vdW-DF3-opt2 gives titanium aluminium carbide 312 MAX phase a longitudinal speed of sound of 8.88 km/s, a transverse speed of sound of 5.53 km/s and a Debye temperature of 779 K. Experiment gives it a longitudinal speed of sound of 8.88 km/s (polycrystal, ultrasonic pulse-echo), a transverse speed of sound of 5440 m/s (312 MAX phase) and a Debye temperature of 758 K (polycrystal, from elastic constants, ultrasonic pulse-echo). PBE+U predicts that scheelite-type europium(II) tungstate has a volume of 14.2 Å³/atom. PBE0 predicts that Fe2CoGa [F-43m] has an energy of formation of -0.10 eV/atom. revPBE gives trirutile zinc tantalate an energy of formation of -2.37 eV/atom.